Computed values

Calculations on tetragonal GaSb$_{4}$P$_{2}$As$_{3}$ (I-4m2) with SCAN+rVV10 yield a volume per atom of 27.4 Å³ per atom.

With DFT (PBEsol), we obtain for CoGa (P213) a volume per atom of 11.9 Å³ per atom. In the lab, CoGa (Pm-3m) shows a volume of 11.92 Å³/atom (diffraction).

Calculations on Fe5Pb (P-3m1) with SOGGA11 yield a volume per atom of 14.3 Å³ per atom.

Calculations on tetragonal BiSeO (I4/mmm) (+1% axial strain in the [001] direction) with PET-OMat-S (machine-learned potential) yield a volume per atom of 21.3 Å³ per atom.

Calculations on LaAgSi (I41md) with r²SCAN+SOC yield a volume per atom of 23.8 Å³ per atom.

Calculations on Cd7HgTe8 (P3m1) with Stillinger-Weber (force field) yield a volume per atom of 33.9 Å³ per atom.

With PET-OMAD-S (machine-learned potential), we obtain for Ag2Te (P212121) a volume per atom of 22.1 Å³ per atom. Experiment gives Ag2Te (P21/c) a volume of 22.56 Å³/atom (297 K, diffraction).

With DFT-LDA, we obtain for BaPdSiGe2 (I4mm) (+1% biaxial strain in the (100) plane) a volume per atom of 20.2 Å³ per atom.

Calculations on cubic WMnFeAl (F-43m) with BEEF-vdW yield a volume per atom of 12.6 Å³ per atom.

Calculations on cubic SrSnCl$_{6}$ (Fm-3m) with SevenNet-0 (machine-learned potential) yield a volume per atom of 39.0 Å³ per atom.

With HSE06 hybrid DFT, we obtain for tetragonal CsNaHgTe$_{2}$ (I-4m2) a volume per atom of 36.9 Å³ per atom.

Calculations on monoclinic MgCd$_{2}$ZnSO$_{3}$ (Pm) (+0.8% axial strain in the [010] direction) with HSE12s yield a volume per atom of 15.7 Å³ per atom.

With BEEF-vdW, we obtain for Ti4ZrMo3C4 (R3m) a volume per atom of 13.4 Å³ per atom.

Calculations on PdIn (Pm-3m) (+0.8% uniaxial strain along [110]) with SevenNet-l3i5 (machine-learned potential) yield a volume per atom of 18.1 Å³ per atom.

Calculations on CaZnSbH (P3m1) with PET-MAD-S 1.6+D3(BJ) (machine-learned potential) yield a volume per atom of 19.1 Å³ per atom.

Calculations on cubic ordered PdAl$_{0.25}$Ga$_{0.75}$ (Im-3m) with HSE06 hybrid DFT yield a volume per atom of 14.5 Å³ per atom.

Calculations on orthorhombic In$_{4}$SiGeS$_{2}$Te$_{4}$ (Amm2) (pressurized to 1.5 GPa) with DFT (PBEsol) yield a volume per atom of 24.8 Å³ per atom.

Calculations on tetragonal Y$_{2}$BiO$_{2}$ (I4/mmm) (+2.4% isotropic strain within the (100) plane) with HSE06 hybrid DFT yield a volume per atom of 20.7 Å³ per atom.

With MS-PBEl, we obtain for C15 NaPt2 (Fd-3m) a volume per atom of 17.4 Å³ per atom. Experiment gives it a volume of 17.45 Å³/atom (diffraction).

Calculations on monoclinic RbFeSe$_{2}$ (C2/c) (-0.8% isotropic strain within the (010) plane) with DFT (PBEsol) yield a volume per atom of 27.4 Å³ per atom.

With r²SCAN+D4, we obtain for monoclinic Ra$_{2}$SrCaBr$_{8}$ (C2/m) a volume per atom of 36.1 Å³ per atom.

With MS0, we obtain for tetragonal BaCaSn (P4/nmm) a volume per atom of 39.2 Å³ per atom.

Calculations on tetragonal TaPt (P4/nmm) with DFT (PBEsol) yield a volume per atom of 16.4 Å³ per atom.

Calculations on cubic HfTi$_{3}$CN$_{3}$ (Pm-3m) with r2SCAN meta-GGA yield a volume per atom of 10.2 Å³ per atom.